Computed values

Compound  Symmetry  Case  Theory  Remark  Result  measured
TiMg₂O₄  C2/m  keeping the Mg₂HfO₄ lattice  DFT (r2SCAN)  -  theoretical band-gap energy 2.95 eV  -
ordered Si₀.₅Sn₀.₅  P6₃mc  +2% biaxial (0001) strain at constant perpendicular cell length  r2SCANh  -  theoretical lowest direct bandgap 0.744 eV; total energy per atom referenced to zero strain 10.86 meV per atom; half-trace of the in-plane stress tensor (compression negative) 3.078 GPa  -
Cu₂IrCo₃Ba₂  Pm  -  hybrid DFT (HSE06)  -  density of states N(E) averaged over approximately EF ± 0.4 eV 0.372 states/eV per atom; spin polarization near EF -14.13 %; largest single-site spin moment (m_max) 2.106 μB  -
ordered Mg₀.₅Zn₀.₅O  P4/nmm  (001) biaxial strain, ε = -2%  PBEsol on HSE06 bands with spin–orbit coupling  -  orientation-averaged electron mobility at 300 K 234.9 cm2/V·s; electron mobility at 300 K averaged over directions in the strained plane 250.6 cm2/V·s; 300 K electron mobility, perpendicular to the plane of strain 203.7 cm2/V·s  -
Ra₂NaO₆Br  Fm-3m  (001) biaxial strain, ε = -1.5%  DFT (r2SCAN)  -  total energy per atom referenced to zero strain 3.184 meV per atom; half-trace of the in-plane stress tensor (compression negative) -2.378 GPa  -
TaZrS₄  Cm  -  rVV10  -  volume per atom 21.4 Å^3/atom  -
LaPt2Zn3  P6/mmm  on the lattice of SrPt2Zn3  WC  -  density of states N(E) averaged over approximately EF ± 0.2 eV 0.499 states/eV per atom  -
GaCuCl₄  I-4  (001) biaxial strain, ε = +1%  DFT (r2SCAN)  -  static dielectric constant ε0 4.8  -
In₃AgRh₂  P4/mmm  -  DFT (r2SCAN)  -  density ρ 10.37 g/cm^3; average nearest-neighbor distance 2.807 Å; unit-cell parameter a 3.169 Å; lattice constant c 10.50 Å; mean distance d_avg of the 14 nearest atoms from the In site 3.031 Å  -
TaSe2  R-3m  -2.25% uniaxial strain along [11-20], other dimensions held  r2SCAN+D3(BJ)  without LO-TO splitting  highest-frequency Γ mode without LO–TO splitting 274 cm⁻¹  -
β-Ge3N4  P63/m  at 10 GPa  DFT (r2SCAN)  without LO-TO splitting  highest-frequency Γ mode without LO–TO splitting 970 cm⁻¹  Ge3N4 (Fd-3m) at ambient pressure: highest zone-centre phonon = 856 cm⁻¹ (powder, Raman spectroscopy)
SnAlY₆  P4/mmm  -  DFT (LDA)  -  density of states N(E) averaged over approximately EF ± 0.2 eV 1.281 states/eV per atom  -
AlCuYCa  F-43m  -  HSEsol  -  elastic modulus C44 46.96 GPa; Poisson's ratio νH in the Hill approximation 0.277; isotropic aggregate VP 4.858 km/s; transverse elastic wave velocity in the polycrystal 2.700 km/s; θD from elastic constants 315.5 K  -
ordered ZnS₀.₄Te₀.₆  Imm2  -  PBEsol+D3  -  theoretical band-gap energy 0.92 eV  -
SnMoTe4  P-6m2  -  rMS-RPBEl  -  density of states N(E) averaged over approximately EF ± 0.2 eV 0.309 states/eV per atom  -
AlWNb  Imma  -  DFT (LDA)  doubtful: it includes the strain energy of another functional's geometry  enthalpy of formation -0.07 eV/atom  -
Mg2Pb3S3Se2  R-3m  -  DFT-PBEsol  -  conduction-band effective mass 0.27 m₀  -
ordered Sc₀.₄In₀.₄Al₀.₂N  R3m  -  DFT-PBEsol  doubtful  orientation-averaged phonon thermal conductivity at 300 K 7.068 W/(m·K); c-axis component of the lattice thermal conductivity tensor at 300 K 5.164 W/(m·K); direction-averaged lattice contribution to the thermal conductivity at 300 K with every element isotopically pure 7.075 W/(m·K)  -
ordered Hg₀.₅Cd₀.₅SnSe₂  C2/m  -  DFT (LDA)  doubtful: it includes the strain energy of another functional's geometry  enthalpy of formation -0.33 eV/atom  -
Ni₂CoFe₆Si₃  Imm2  -  DFT-PBEsol  -  ΔE_mix vs. F-43m Fe₂CoSi and F-43m Fe₂NiSi -1.447 meV per atom; Poisson's ratio νH in the Hill approximation 0.338; isotropic aggregate VP 6.571 km/s; transverse elastic wave velocity in the polycrystal 3.250 km/s; θD from elastic constants 492.5 K  -
In₂RhCoO₈  P-1  -  DFT (r2SCAN)  -  enthalpy of formation -1.11 eV/atom  -
HfMnH₆  R-3m  -  hybrid DFT (HSE06)  -  total magnetic moment per atom 0.12 Bohr magnetons per atom  -
CuInAu2Sn2  R3m  -  hybrid DFT (HSE06)  -  density of states N(E) averaged over approximately EF ± 0.2 eV 0.282 states/eV per atom  -
SrGe₂BrCl₅  Cm  -  SCAN+rVV10  doubtful: the cells may differ in a second way, such as a distortion that only some of them made, so their differences needn't come from the stated change  theoretical band-gap energy 2.83 eV  -
Ni₂ZrP₂  I4/mmm  -  r2SCAN+rVV10  -  density of states N(E) averaged over approximately EF ± 0.2 eV 0.327 states/eV per atom  -
TiZrSb₂O  C2/m  -  DFT (LDA)  -  density of states N(E) averaged over approximately EF ± 0.2 eV 0.480 states/eV per atom  -
beta-cristobalite-type GeO₂  I-42d  +1.2% axial strain in the [001] direction  hybrid DFT (HSE06)  -  average Poisson strain -0.541 %  -
ScBaP  P4/nmm  -  MACE-MPA-0 (machine-learned potential)  -  volume per atom 32.0 Å^3/atom  -
Zn₃AuPd₂  P4/mmm  (001) biaxial strain, ε = +1%  hybrid DFT (HSE06)  -  volume per atom 14.8 Å^3/atom  -
L12 PtPd3  Pm-3m  -  HISS  -  density of states N(E) averaged over approximately EF ± 0.2 eV 1.087 states/eV per atom; average Fermi velocity 3.633 10⁵ m/s  -
Mg2HfO4  Fd-3m  at 16 GPa  DFT-PBEsol  without LO-TO splitting  highest-frequency Γ mode without LO–TO splitting 849 cm⁻¹  -
FeNbP  F-43m  -  DFT (r2SCAN)  without LO-TO splitting  highest-frequency Γ mode without LO–TO splitting 319 cm⁻¹  -